Relaxed structures from a DFT study of interstitial Cr in AlAs (F-43m)

They can include metastable forms and reference structures, such as a clean host or a free molecule. Learned potentials proposed many of the starting structures, and made any amorphous part.

A periodic cell (Al27As27Cr, charge +4, net moment 4 μB), relaxed in HSE06:
55
Lattice="-8.5181 0 8.5181 0 8.5181 8.5181 -8.5181 8.5181 0" pbc="T T T"
Al -2.814 2.817 0.004
Al -5.716 5.713 0.007
Al -2.809 0.003 2.812
Al -5.674 2.849 2.847
Al -0.001 2.816 2.816
Al -8.513 5.713 2.805
Al -2.851 5.686 2.851
As -4.259 4.244 4.262
As -7.091 7.087 4.26
As -9.942 9.933 4.267
Al -8.514 8.52 5.64
Al -5.709 0.004 5.712
Al -8.516 2.816 5.707
Al -2.844 2.848 5.676
Al -5.668 5.686 5.671
Al -0.006 5.712 5.717
Al -11.228 5.808 5.811
Al -5.813 11.234 5.814
As -7.088 4.254 7.09
As -4.256 7.087 7.093
As -12.772 9.934 7.095
As -9.942 12.762 7.097
As -9.863 7.161 7.176
As -7.163 9.86 7.169
Al -8.517 0.004 8.52
Al -5.705 2.816 8.519
Al -8.519 5.63 8.52
Al -2.802 5.712 8.516
Al -11.402 8.52 8.523
Al -5.632 8.52 8.517
Al -8.518 11.39 8.52
As -12.78 7.088 9.947
As -7.175 7.164 9.862
As -15.628 9.927 9.929
As -9.871 9.859 9.873
As -4.263 9.934 9.946
As -7.094 12.761 9.944
As -9.927 15.623 9.93
As -9.947 4.254 9.951
As -12.766 12.763 9.998
Al -5.809 5.81 11.228
Al -11.223 11.234 11.226
Al -14.226 8.529 11.331
Al -8.522 8.521 11.403
As -9.946 7.087 12.781
As -7.094 9.934 12.774
As -12.776 10.006 12.78
As -15.559 12.764 12.79
Cr -12.777 12.772 12.779
As -9.995 12.765 12.771
As -12.776 15.55 12.782
Al -11.329 8.529 14.227
As -9.927 9.926 15.63
As -12.787 12.765 15.56
As -15.626 15.622 15.628

A periodic cell (Al27As27Cr, charge +3, net moment 3 μB), relaxed in DD-RSH-CAM with forces of up to 0.11 eV/Å left:
55
Lattice="-8.5181 0 8.5181 0 8.5181 8.5181 -8.5181 8.5181 0" pbc="T T T"
Al -0.084 0.073 0.08
Al -2.779 2.793 0.062
Al -5.667 5.677 0.122
Al -2.758 0.073 2.756
Al -0.066 2.784 2.77
Al -5.669 2.848 2.856
Al -8.493 5.676 2.865
Al -2.853 5.671 2.859
Al -5.679 8.503 2.864
As -4.261 4.253 4.267
As -7.088 7.086 4.27
As -9.932 9.928 4.288
Al -5.676 0.116 5.682
Al -8.503 2.848 5.689
Al -2.85 2.849 5.675
Al -11.236 5.676 5.691
Al -5.676 5.67 5.681
Al -0.124 5.675 5.669
Al -8.494 8.504 5.678
Al -2.86 8.505 5.684
Al -5.675 11.27 5.683
As -7.091 4.253 7.096
As -9.914 7.114 7.12
As -4.265 7.086 7.093
As -12.756 9.942 7.12
As -7.107 9.925 7.111
As -9.951 12.751 7.116
Al -5.684 2.849 8.506
Al -8.5 5.67 8.504
Al -2.86 5.676 8.498
Al -11.346 8.519 8.53
Al -5.673 8.506 8.498
Al -8.515 11.351 8.523
As -9.937 4.286 9.939
As -7.117 7.117 9.917
As -15.588 9.926 9.942
As -9.937 9.94 9.939
As -4.283 9.931 9.934
As -12.762 12.75 9.925
As -9.936 15.558 9.939
As -12.755 7.114 9.962
As -7.109 12.751 9.956
Al -5.689 5.677 11.232
Al -8.526 8.523 11.35
Al -11.354 11.351 11.36
As -15.649 12.729 12.748
As -12.712 15.624 12.731
As -9.957 7.117 12.759
As -12.766 9.925 12.768
As -7.115 9.941 12.76
As -9.92 12.751 12.766
Cr -14.216 14.257 14.176
As -9.943 9.931 15.591
As -12.739 12.739 15.653
As -15.663 15.623 15.681

A periodic cell (Al27As27Cr, charge +2, net moment 4 μB), relaxed in DD-RSH-CAM:
55
Lattice="-8.5181 0 8.5181 0 8.5181 8.5181 -8.5181 8.5181 0" pbc="T T T"
Al -2.8 2.803 0.019
Al -8.489 8.496 0.016
Al -5.547 2.801 2.848
Al -2.797 5.622 2.845
Al -8.495 5.783 2.84
Al -11.321 8.499 2.847
Al -5.664 8.494 2.84
Al -8.491 11.313 2.84
As -4.217 4.237 4.284
As -7.05 7.079 4.288
As -9.907 9.907 4.258
Al -5.641 5.645 5.693
Al -14.117 8.421 5.735
Al -8.497 8.496 5.67
Al -2.817 8.477 5.687
Al -11.321 11.306 5.67
Al -5.665 11.321 5.671
Al -8.487 14.139 5.666
Al -8.492 2.803 5.793
Al -11.396 5.728 5.751
As -7.051 4.24 7.118
As -9.875 7.064 7.111
As -4.234 7.071 7.102
As -12.755 9.922 7.102
As -7.059 9.886 7.088
As -9.934 12.756 7.081
Al -8.487 11.329 8.409
Al -8.493 5.62 8.542
Al -14.105 5.728 8.458
Al -11.387 8.423 8.464
Al -5.649 8.477 8.519
Al -14.183 11.31 8.534
Al -11.343 14.162 8.508
As -9.909 4.215 9.949
As -7.055 7.048 9.926
As -9.937 9.842 9.915
As -15.592 9.903 9.945
As -4.221 9.889 9.927
As -12.768 12.759 9.921
As -7.028 12.774 9.904
As -9.942 15.6 9.915
As -12.743 7.065 9.976
Cr -8.51 11.382 11.343
Al -8.488 8.368 11.37
Al -11.443 11.328 11.367
Al -14.189 14.139 11.364
As -12.755 15.581 12.745
As -9.928 7.045 12.802
As -12.767 9.886 12.796
As -7.046 9.854 12.813
As -15.596 12.728 12.776
As -9.948 12.776 12.827
As -9.928 9.886 15.635
As -12.751 12.717 15.623
As -15.624 15.584 15.616

A periodic cell (Al27As27Cr, charge +1, net moment 5 μB), relaxed in DD-RSH-CAM:
55
Lattice="-8.5181 0 8.5181 0 8.5181 8.5181 -8.5181 8.5181 0" pbc="T T T"
Al -2.829 2.845 0.024
Al -5.719 5.723 0.012
Al -8.456 8.463 0.015
Al -5.724 8.462 2.749
Al -8.462 5.726 2.753
As -4.249 4.257 4.225
As -7.093 7.1 4.242
As -9.935 9.945 4.219
Al -8.451 2.843 5.646
Al -2.832 2.837 5.641
Al -5.66 5.672 5.64
Al -11.351 5.751 5.639
Al -8.52 8.53 5.638
Al -2.835 8.466 5.64
Al -5.735 11.363 5.636
As -7.082 4.277 7.07
As -9.918 7.114 7.072
As -4.261 7.099 7.067
As -12.77 9.944 7.058
As -7.098 9.935 7.067
As -9.935 12.779 7.057
Al -5.665 2.841 8.471
Al -8.507 5.685 8.484
Al -2.835 5.672 8.469
Al -11.35 8.53 8.472
Al -5.674 8.52 8.48
Al -8.522 11.357 8.47
As -9.921 4.277 9.91
As -12.749 7.1 9.898
As -7.095 7.112 9.897
As -9.924 9.936 9.895
As -4.26 9.935 9.904
As -15.608 9.96 9.9
As -12.784 12.795 9.889
As -7.094 12.758 9.899
As -9.95 15.616 9.898
Al -8.519 2.841 11.326
Al -11.352 5.671 11.332
Al -5.68 5.688 11.311
Al -8.511 8.52 11.319
Al -2.833 8.527 11.324
Al -11.355 11.363 11.257
Al -5.663 11.358 11.327
As -9.926 7.099 12.731
As -12.831 9.893 12.679
As -7.087 9.937 12.731
As -15.619 12.796 12.725
As -9.884 12.837 12.691
As -12.786 15.632 12.726
Al -8.523 5.672 14.157
Al -5.668 8.529 14.159
Cr -11.349 11.354 14.156
As -9.873 9.889 15.64
As -12.818 12.838 15.623
As -15.608 15.614 15.56

A periodic cell (Al27As27Cr, net moment 4 μB), relaxed in DD-RSH-CAM:
55
Lattice="-8.5181 0 8.5181 0 8.5181 8.5181 -8.5181 8.5181 0" pbc="T T T"
Al -2.821 5.633 2.828
Al -5.672 2.805 2.898
Al -8.55 5.683 2.869
As -9.928 9.922 4.242
As -4.234 4.238 4.26
As -7.065 7.064 4.25
Al -8.554 8.432 5.621
Al -5.664 5.63 5.682
Al -2.822 8.474 5.673
Al -11.359 11.313 5.679
Al -8.499 14.15 5.673
As -7.086 4.218 7.094
As -9.921 7.056 7.097
As -4.24 7.061 7.081
As -12.766 9.897 7.095
As -7.161 9.859 7.052
As -9.941 12.755 7.077
Al -8.498 5.629 8.511
Al -14.161 5.697 8.51
Al -5.66 8.436 8.504
Al -11.356 8.467 8.506
Al -14.182 11.312 8.508
Al -8.586 11.315 8.518
Cr -5.676 11.342 8.485
Al -11.361 14.15 8.509
As -9.923 4.218 9.925
As -7.091 7.056 9.937
As -15.6 9.9 9.929
As -9.937 9.879 9.938
As -12.768 12.734 9.926
As -9.926 15.587 9.904
As -12.754 7.072 9.953
As -4.215 9.869 9.99
As -7.146 12.791 9.981
Al -17.009 11.322 11.341
Al -11.348 11.315 11.339
Al -14.184 14.14 11.342
Al -14.174 8.492 11.352
Al -8.512 8.46 11.355
Al -11.309 16.952 11.387
As -9.924 7.048 12.773
As -12.739 9.899 12.767
As -7.095 9.882 12.776
As -15.597 12.735 12.778
As -9.915 12.724 12.757
As -12.788 15.586 12.757
Al -11.3 14.206 14.123
Al -14.143 11.307 14.163
Al -8.493 11.314 14.188
Al -14.183 16.991 14.204
As -9.921 9.906 15.592
As -12.707 12.844 15.554
As -15.617 15.582 15.61
Al -11.324 11.315 17.005
Al -17.02 17.01 17.02

A periodic cell (Al27As27Cr, charge -1, net moment 3 μB), relaxed in DD-RSH-CAM:
55
Lattice="-8.5181 0 8.5181 0 8.5181 8.5181 -8.5181 8.5181 0" pbc="T T T"
Al -2.834 5.629 2.829
Al -8.505 11.326 2.826
Al -5.671 2.802 2.882
Al -8.549 5.684 2.877
Al -11.295 8.417 2.879
As -7.063 7.065 4.245
As -9.922 9.915 4.25
As -4.245 4.232 4.264
Al -11.281 5.676 5.615
Al -8.551 8.416 5.623
Al -5.668 5.639 5.682
Al -2.825 8.481 5.668
Al -11.348 11.318 5.674
Al -8.504 14.145 5.675
As -7.143 9.855 7.036
As -7.087 4.219 7.089
As -9.928 7.065 7.102
As -4.237 7.063 7.083
As -12.765 9.899 7.085
As -9.943 12.754 7.088
Al -11.303 2.819 8.5
Al -8.499 5.637 8.505
Al -5.669 8.421 8.513
Al -11.355 8.479 8.511
Al -14.182 11.308 8.508
Al -8.56 11.321 8.507
Cr -5.652 11.323 8.497
Al -11.355 14.159 8.516
Al -8.501 17.004 8.503
As -9.918 4.235 9.928
As -12.765 7.062 9.93
As -7.098 7.058 9.942
As -15.606 9.905 9.933
As -9.929 9.892 9.929
As -12.765 12.736 9.933
As -9.919 15.584 9.912
As -4.195 9.854 9.988
As -7.148 12.793 9.984
Al -14.172 8.485 11.342
Al -11.345 11.303 11.348
Al -14.179 14.154 11.346
Al -8.516 8.473 11.356
As -9.931 7.053 12.773
As -12.763 9.906 12.773
As -7.091 9.89 12.768
As -15.608 12.749 12.755
As -9.913 12.724 12.76
As -12.775 15.58 12.774
Al -14.18 11.337 14.151
Al -8.501 11.303 14.191
Al -14.189 16.996 14.196
As -12.71 12.822 15.544
As -9.928 9.905 15.606
As -15.614 15.587 15.603
Al -14.191 14.183 17.022

A periodic cell (Al27As27Cr, charge +4, net moment 2 μB), relaxed in DD-RSH-CAM with forces of up to 0.10 eV/Å left:
55
Lattice="-8.5181 0 8.5181 0 8.5181 8.5181 -8.5181 8.5181 0" pbc="T T T"
Al -0.08 0.096 0.097
Al -2.765 2.791 0.07
Al -5.688 5.674 0.151
Al -2.762 0.095 2.745
Al -0.074 2.788 2.766
Al -5.676 2.848 2.856
Al -8.501 5.666 2.871
Al -2.855 5.682 2.865
Al -5.682 8.512 2.872
As -4.265 4.245 4.268
As -7.096 7.078 4.27
As -9.935 9.939 4.289
Al -5.681 0.139 5.686
Al -8.496 2.848 5.678
Al -2.855 2.846 5.682
Al -11.222 5.683 5.668
Al -5.674 5.684 5.679
Al -0.137 5.681 5.695
Al -8.506 8.511 5.677
Al -2.848 8.516 5.684
Al -5.682 11.256 5.679
As -7.088 4.246 7.095
As -9.925 7.109 7.121
As -4.258 7.079 7.095
As -12.751 9.944 7.121
As -7.113 9.916 7.108
As -9.953 12.74 7.115
Al -5.673 2.845 8.502
Al -8.498 5.68 8.493
Al -2.852 5.665 8.493
Al -11.355 8.529 8.534
Al -5.671 8.515 8.493
Al -8.519 11.353 8.524
As -9.938 4.3 9.94
As -7.116 7.109 9.913
As -9.939 9.933 9.937
As -4.293 9.945 9.925
As -12.751 12.743 9.912
As -9.935 15.553 9.94
As -12.762 7.107 9.969
As -15.574 9.943 9.952
As -7.122 12.743 9.967
Al -5.667 5.672 11.204
Al -8.521 8.535 11.341
Al -11.354 11.352 11.355
As -15.635 12.753 12.749
As -9.948 7.111 12.76
As -12.762 9.919 12.775
As -7.12 9.943 12.755
As -9.923 12.739 12.767
As -12.75 15.6 12.753
Cr -14.193 14.194 14.189
As -9.937 9.94 15.59
As -15.629 15.596 15.647
As -12.751 12.751 15.658

A periodic cell (Al27As27Cr, charge -2, net moment 2 μB), relaxed in DD-RSH-CAM with forces of up to 0.16 eV/Å left:
55
Lattice="-8.5181 0 8.5181 0 8.5181 8.5181 -8.5181 8.5181 0" pbc="T T T"
Al -0.043 0.02 0.041
Al -2.784 2.788 0.032
Al -5.686 5.673 0.023
Al -2.773 0.018 2.775
Al -0.034 2.787 2.784
Al -5.668 8.495 2.832
As -4.244 4.244 4.249
As -7.087 7.081 4.25
As -9.924 9.928 4.261
Al -11.318 5.673 5.65
Al -5.664 5.659 5.669
Al -14.179 8.511 5.677
Al -8.504 8.495 5.671
Al -2.829 8.494 5.667
Al -11.346 11.341 5.676
Al -5.67 11.312 5.664
Al -8.533 14.183 5.689
As -7.087 4.248 7.088
As -9.927 7.092 7.089
As -4.246 7.081 7.09
As -12.76 9.929 7.096
As -7.087 9.919 7.091
As -9.923 12.751 7.101
Al -8.499 5.674 8.503
Al -11.345 8.502 8.508
Al -5.666 8.494 8.509
Al -14.181 11.343 8.506
Al -8.503 11.33 8.515
Al -11.346 14.169 8.507
As -9.929 4.277 9.926
As -12.765 7.095 9.929
As -7.086 7.091 9.929
As -15.594 9.928 9.928
As -9.921 9.918 9.934
As -4.259 9.93 9.925
As -12.755 12.751 9.927
As -7.093 12.754 9.932
As -9.925 15.581 9.927
Al -11.341 11.333 11.349
Al -14.165 14.182 11.319
Al -11.351 5.675 11.356
Al -8.496 8.5 11.357
Al -5.67 11.34 11.355
Al -8.504 14.171 11.35
As -15.663 12.723 12.707
As -12.707 15.685 12.7
As -9.923 7.092 12.768
As -12.764 9.921 12.763
As -7.086 9.927 12.771
As -9.926 12.758 12.76
Al -8.502 11.344 14.182
Cr -14.182 14.196 14.185
As -9.93 9.93 15.589
As -12.719 12.725 15.658
As -15.669 15.682 15.669

A periodic cell (Al27As27Cr, charge +4, net moment 4 μB), relaxed in DD-RSH-CAM:
55
Lattice="-8.5181 0 8.5181 0 8.5181 8.5181 -8.5181 8.5181 0" pbc="T T T"
Al -2.828 2.829 0.023
Al -5.694 5.706 0.024
Al -0.01 2.83 2.833
Al -5.676 2.852 2.847
Al -8.504 5.705 2.83
Al -2.85 5.69 2.853
As -7.074 7.094 4.248
As -4.259 4.241 4.261
As -9.957 9.916 4.255
Al -8.514 8.522 5.632
Al -8.508 2.83 5.691
Al -2.843 2.852 5.676
Al -5.668 5.69 5.67
Al -0.013 5.706 5.694
Al -11.219 5.776 5.83
Al -5.819 11.281 5.832
As -7.088 4.246 7.084
As -4.247 7.095 7.074
As -12.782 9.914 7.077
As -9.941 12.763 7.091
As -9.861 7.162 7.18
As -7.166 9.852 7.168
Al -8.518 0.007 8.522
Al -5.689 2.83 8.501
Al -8.518 5.632 8.52
Al -2.824 5.705 8.498
Al -11.408 8.523 8.525
Al -5.627 8.525 8.515
Al -8.518 11.394 8.521
As -7.177 7.165 9.859
As -15.626 9.935 9.927
As -9.871 9.852 9.872
As -12.779 12.768 9.926
As -7.094 12.764 9.949
As -9.929 15.594 9.929
As -9.948 4.246 9.956
As -12.79 7.095 9.966
As -4.253 9.914 9.964
Al -5.818 5.779 11.211
Al -11.217 11.281 11.209
Al -11.342 17.007 11.347
Al -8.523 8.524 11.41
Al -14.206 8.572 11.352
As -9.962 7.094 12.792
As -7.079 9.915 12.786
As -12.777 10.028 12.779
As -15.613 12.766 12.778
Cr -12.777 12.777 12.779
As -9.941 12.766 12.781
As -12.775 15.514 12.78
Al -11.349 8.572 14.207
Al -14.211 17.006 14.213
As -9.928 9.934 15.631
As -12.775 12.765 15.633
As -15.626 15.595 15.63

A periodic cell (Al27As27Cr, charge +1, net moment 5 μB), relaxed in DD-RSH-CAM:
55
Lattice="-8.5181 0 8.5181 0 8.5181 8.5181 -8.5181 8.5181 0" pbc="T T T"
Al -5.653 2.835 2.832
Al -0.041 2.835 2.835
Al -8.555 5.746 2.833
Al -2.87 5.663 2.832
Al -5.724 8.519 2.83
As -4.289 4.267 4.264
As -7.124 7.107 4.267
As -9.975 9.935 4.252
Al -8.559 2.832 5.737
Al -2.868 2.834 5.665
Al -5.715 5.674 5.679
Al -0.037 5.666 5.662
Al -8.558 8.52 5.668
Al -2.879 8.508 5.675
Al -5.722 11.355 5.665
As -7.129 4.264 7.103
As -9.966 7.095 7.092
As -4.297 7.096 7.091
As -7.123 9.925 7.084
As -12.815 9.951 7.089
As -9.985 12.788 7.083
Al -8.556 11.351 8.445
Al -5.724 2.831 8.519
Al -8.558 5.667 8.518
Al -2.884 5.675 8.509
Al -11.444 8.468 8.464
Al -5.716 8.505 8.51
Al -0.035 8.52 8.519
Al -2.872 11.355 8.519
As -9.973 4.256 9.932
As -12.813 7.094 9.945
As -7.132 7.087 9.926
As -15.658 9.94 9.935
As -10.028 9.888 9.88
As -4.291 9.925 9.919
As -12.827 12.784 9.923
As -7.096 12.823 9.887
As -9.988 15.624 9.917
Cr -8.558 11.359 11.349
Al -5.724 5.667 11.354
Al -8.557 8.454 11.353
Al -2.872 8.519 11.351
Al -11.461 11.35 11.353
As -9.985 7.087 12.777
As -12.825 9.923 12.781
As -7.085 9.888 12.823
As -15.656 12.773 12.768
As -10.018 12.823 12.813
As -12.815 15.615 12.758
Al -11.438 14.233 14.232
Al -14.189 16.984 14.239
As -9.987 9.925 15.621
As -12.817 12.765 15.612
As -15.669 15.611 15.61
Al -14.194 14.235 16.99
